Computed values

Crystal	Symmetry	Case	Method	Remark	Formation energy from the elements [eV/atom]	observed
ordered MoSe0.5Te1.5	P-3m1, #164	ordering with P-3m1 symmetry, 5% of pairs unlike	rev-vdW-DF2	-	-0.31	-
B8CrFe	P2/m, #10	-	DFT-PBE	doubtful: it includes the strain energy of another functional's geometry	-0.24	-
AlLaO6Y2	P3m1, #156	-	DFT-PBEsol	-	-3.21	-
AsB3P2	Cmc2_1, #36	-	DFT (LDA)	doubtful: it includes the strain energy of another functional's geometry	-0.29	-
TaW	P2/m, #10	-	DFT-PBE	-	-0.04	-
As4Mg3Ni3	P-43m, #215	-	DFT-PBE	doubtful: it includes the strain energy of another functional's geometry	-0.19	-
SrMnO3	Pm-3m	-	LAK	not the ground state; doubtful: it includes the strain energy of another functional's geometry	-2.58	-
MgO6Sb2	Cmmm, #65	-	DFT (r2SCAN)	-	-1.95	MgO6Sb2 (P42/mnm): formation enthalpy -1733 kJ/mol (at 298 K, from the Gibbs energy and entropy)
CrMnSe2	P4/mmm, #123	-	SevenNet-l3i5 (machine-learned potential)	-	-0.31	-
N2SnZn	R3m, #160	-	DFT-PBEsol	-	0.04	-
Mg6Se5Te	R3, #146	-	PET-OMAD-S (machine-learned potential)	-	-1.15	-
O2PbTeTi	Pmm2, #25	-	DFT-PBE	doubtful: it includes the strain energy of another functional's geometry	-1.49	-
defect chalcopyrite CdGa2Te4	-	-	AM05	-	-0.35	-
Ge5Si9	Imm2, #44	-	DFT-PBEsol	-	0.01	-
ordered GaAs0.5Sb0.5	P3m1, #156	-	SCAN	-	-0.23	-
AgCuNiSn	F-43m, #216	-	DFT-PBEsol	-	0.03	-
ordered Mo0.5W0.5N	P3m1, #156	-	SevenNet-0 (machine-learned potential)	-	-0.37	-
NbWTe4	-	sheet	DFT-PBE	-	-0.16	-
BrInPSn	R3m, #160	-	rVV10	-	-0.39	-
ordered Pt2Ge0.25Si0.75	Pm, #6	-	DFT-PBEsol	-	-0.59	-
In3GaH12	R-3m	-	SevenNet-0 (machine-learned potential)	-	0.22	-
BaO6SrZr2	Pmm2, #25	-	DFT (LDA)	-	-3.68	-
Al2AsN	P-4m2	-	DFT (r2SCAN)	-	-0.74	-
AlCoNi2	R-3m, #166	-	DFT-PBEsol	-	-0.12	-
IrMoO5	Amm2, #38	-	DFT (r2SCAN)	-	-1.41	-
HfIrMo2O8	C2/m, #12	-	DFT-PBE	-	-1.94	-
S2SnSr	P2_1/c, #14	-	DFT-PBE	doubtful: it includes the strain energy of another functional's geometry	-1.24	-
Heusler Co2FeSi	-	-	DFT-PBE	-	-0.35	formation enthalpy -154 kJ/mol (powder, 298 K, high-temperature direct synthesis calorimetry)
AsGa4P2Sb	Cm, #8	-	DFT-PBE	-	-0.29	-
Cl5Sn	-	sheet	DFT (LDA)	-	-0.50	-
AgCaGe	P-62m, #189	-	PET-OMAD-S (machine-learned potential)	-	-0.47	-
HfO6PbSr2	Fm-3m, #225	-	DFT-PBEsol	-	-2.60	-